Calculated properties

- Ti2NCl in P-6m2, No. 187: PET-OMAD-S (machine-learned potential) formation energy per atom -1.3 eV per atom
- HgZn4S5 in I-4m2: PET-MAD-S 1.6 (machine-learned potential) formation energy per atom -0.9 eV per atom
- EuPb3 in P4/mmm, No. 123: PBEsol formation energy per atom -0.5 eV per atom [measured: EuPb3 (AuCu3 type, Pm-3m): formation enthalpy -41.94 kcal/mol (298 K, DTA)]
- MnFePdNi9 in Amm2, No. 38: r2SCAN (remark: doubtful: it includes the strain energy of another functional's geometry) formation energy per atom -0.1 eV per atom
- K2CdZnAs2 in P-6m2, No. 187: PET-MAD-S 1.6 (machine-learned potential) formation energy per atom -0.6 eV per atom
- SnSTe in P-6m2, No. 187: r2SCAN+rVV10 (remark: doubtful: it includes the strain energy of another functional's geometry) formation energy per atom -0.1 eV per atom
- ZnIn2GeO6 in P-6m2, No. 187: PBEsol formation energy per atom -1.5 eV per atom
- NaBO2 in P21/c: r2SCAN formation energy per atom -2.4 eV per atom [measured: NaBO2 (R-3c): formation enthalpy -977 kJ/mol (298 K)]
- HfNbO4 in I41/a: MACE-MPA-0 (machine-learned potential) formation energy per atom -3.1 eV per atom
- PtCo3Ge4 in Pm: RPBE (remark: doubtful: it includes the strain energy of another functional's geometry) formation energy per atom -0.2 eV per atom
- ordered Hf0.75Zr0.25O2 in I-42m, No. 121: PBE formation energy per atom -3.4 eV per atom
- BaPbZr2O6 in I-42m, No. 121: MACE-MPA-0 (machine-learned potential) formation energy per atom -3.0 eV per atom
- ordered Ge0.25Si0.75 in P3m1, No. 156: SCAN (remark: doubtful: it includes the strain energy of another functional's geometry) formation energy per atom 0.0 eV per atom
- ZrSi5C6 in P3m1, No. 156: PET-OMAD-S (machine-learned potential) formation energy per atom -0.1 eV per atom
- Sr3Ti2ZrO9 in P4/mmm: SevenNet-l3i5 (machine-learned potential) formation energy per atom -3.1 eV per atom
- YScO3 in P63/mmc, No. 194: PBEsol formation energy per atom -3.6 eV per atom
- Ba2Rh2N3F3 in Fmm2, No. 42: LDA (remark: doubtful: it includes the strain energy of another functional's geometry) formation energy per atom -1.4 eV per atom
- LiF2 in Cmce, No. 64: rVV10 formation energy per atom -2.0 eV per atom
- Cd2Zn2S3Se in P3m1, No. 156: LDA formation energy per atom -0.7 eV per atom
- TlSe in Pm-3m, No. 221: PET-OMat-S (machine-learned potential) formation energy per atom -0.1 eV per atom [measured: TlSe (I4/mcm): formation enthalpy -61.3 kJ/mol, or -0.318 eV/atom (298 K)]
- β-GaS: optB86b-vdW (remark: doubtful: it includes the strain energy of another functional's geometry) formation energy per atom -0.8 eV per atom [measured: formation enthalpy -210 kJ/mol (298 K)]
- TiWNbC2 in R3m, No. 160: PBEsol formation energy per atom -0.6 eV per atom
- Sn3ZnO4 in P-1, No. 2: PBE+D3(BJ) formation energy per atom -1.2 eV per atom
- Hf2Ti3CN4 in R-3m, No. 166: SevenNet-l3i5 (machine-learned potential) formation energy per atom -1.6 eV per atom
- W2Ta2Ge3Si5 in Pm, No. 6: PBEsol formation energy per atom -0.3 eV per atom
- SnGeO3 in R32, No. 155: PBE+D3 (remark: doubtful: it includes the strain energy of another functional's geometry) formation energy per atom -1.2 eV per atom
- TiBiAl2O6 in R32, No. 155: PBEsol formation energy per atom -2.4 eV per atom
- Ti3Co3GeSi2 in P-62m: optB86b-vdW formation energy per atom -0.7 eV per atom
- DyY in Pm-3m, No. 221: PET-OMat-S (machine-learned potential) (remark: not the ground state) formation energy per atom 0.1 eV per atom
- Pb2HfTiO6 in Amm2, No. 38: PBE formation energy per atom -2.5 eV per atom
- CuAl5 in R-3c: PET-OMat-S (machine-learned potential) formation energy per atom 0.0 eV per atom
- WRe3 in P4/mmm, No. 123: LAK formation energy per atom 0.1 eV per atom